First-principles data

double perovskite Ba₂ScNbO₆; r2SCAN; theoretical band gap 3.22 eV
α-tin monosulfide, -1.5% biaxial strain in the (001) plane; GW (G0W0@r2SCAN); theoretical band gap 1.35 eV [experimental value: unstrained SnS (alpha-SnS, orthorhombic Pnma): band gap 1.05 eV]
BaPdTe [F-43m], on the lattice of CaPdTe; HSE06; theoretical band gap 1.44 eV
tetragonal Sc₃WZn₂ [No. 123]; optB88-vdW; theoretical band gap 0.00 eV
BaMgS2O8 [R-3], +1.2% biaxial strain in the (10-10) plane; r2SCAN; theoretical band gap 6.90 eV
scheelite-type barium tungstate [No. 88]; HSE06; theoretical band gap 6.34 eV
tetragonal Ta₃Si [No. 139], on the lattice of Zr3Si; N12; theoretical band gap 0.00 eV [experimental value: unstrained Ta3Si (A15, Pm-3n): band gap 0 eV (a metal, no gap)]
orthorhombic BaMgAg₂Zn [No. 44]; HSE06; theoretical band gap 0.00 eV
orthorhombic InAlAsSb [No. 59]; PBEsol; theoretical band gap 0.00 eV
rhombohedral TiSiC₂ [No. 160], at 1.5 GPa; HSE06; theoretical band gap 2.09 eV
rhombohedral ordered GaP₀.₈Sb₀.₂ [No. 160], at 4.5 GPa; HISS+SOC; theoretical band gap 0.55 eV
MoPt2-type VNi₂, +1.6% biaxial strain in the (010) plane, other dimensions held; PBEsol; theoretical band gap 0.00 eV
cubic cesium silver bismuth bromide [No. 225]; HSE03; theoretical band gap 2.05 eV [experimental value: band gap 2.19 eV (double perovskite)]
tetragonal W₃Si₄ [No. 139]; MS0; theoretical band gap 0.00 eV
tetragonal Ba₂InO₃Br [No. 129], -1% biaxial strain in the (001) plane; HSE06; theoretical band gap 3.31 eV
rhombohedral Co₃PtSi₄ [No. 146]; HSEsol; theoretical band gap 0.00 eV
orthorhombic Cs₂SeS₂ [No. 36]; HSE06; theoretical band gap 2.23 eV
orthorhombic LaAlTa₂O₈ [No. 65]; WC; theoretical band gap 2.48 eV
orthorhombic ordered Ta₁.₅Nb₂.₅Pt [No. 38], +1.2% shear strain between [010] and [100]; HISS; theoretical band gap 0.00 eV
CdI2-type silicon disulfide, +0.75% uniaxial strain along [11-20]; HSE06+D3(BJ); theoretical band gap 2.16 eV
cubic Pb₂AlNbO₆ [No. 225]; HSE06; theoretical band gap 3.67 eV
pyrite-type SiO2 [Pa-3]; HSE06; theoretical band gap 6.64 eV [experimental value: SiO2 (amorphous, fused silica): band gap 8.9 eV]
monoclinic ordered Sn₀.₁Ge₀.₉ [No. 8]; HSE06; theoretical band gap 0.34 eV [experimental value: Sn0.1Ge0.9 (alloy, Fd-3m): smallest direct gap 0.53 eV (film, 59 nm, 82 K, photovoltage spectroscopy)]
monoclinic aluminum phosphate [No. 4], +2.4% biaxial strain in the (001) plane; HISS; theoretical band gap 8.20 eV [experimental value: unstrained AlPO4 (phase not stated): optical gap 8.1 eV]